Formula, Symmetry, Functional, Result, experiment
LaAu2Ge2, I4/mmm, HSE06+D3, a-axis lattice constant 4.380 Å; unit-cell parameter c 10.349 Å, "a = 4.422, c = 10.45 Å (ThCr2Si2-type tetragonal, 300 K, powder XRD)"
Ag1 La1 Sb2, P4/nmm, LDA, a-axis lattice constant 4.344 Å; unit-cell parameter c 10.546 Å, "a = 4.391, c = 10.848 Å (tetragonal ZrCuSi2-type, powder XRD)"
chalcopyrite ZnSnAs2, -, HSE06, a-axis lattice constant 5.885 Å; unit-cell parameter c 11.785 Å, "a = 5.851, c = 11.703 Å (experimental value quoted from earlier work)"
perovskite NdScO3, -, GGA-PBE, a-axis lattice constant 5.829 Å; unit-cell parameter b 8.077 Å; unit-cell parameter c 5.604 Å, "a = 5.776, b = 8.003, c = 5.576 Å (orthorhombic perovskite, Pnma setting, powder X-ray diffraction, on the paper's own axes)"
LiCaAlF6, P-31c, r²SCAN, a-axis lattice constant 4.984 Å; unit-cell parameter c 9.651 Å, "a = 5.008, c = 9.643 Å"
bcc W, -, HSEsol, a-axis lattice constant 3.146 Å, "a = 3.165 Å (bcc, 298 K)"
fluorite UO2, -, rev-vdW-DF2, a-axis lattice constant 5.397 Å, "a = 5.48 Å (fluorite, X-ray diffraction)"
TmAu2, I4/mmm, AM05, a-axis lattice constant 3.631 Å; unit-cell parameter c 8.854 Å, "a = 3.644, c = 8.896 Å (diffraction)"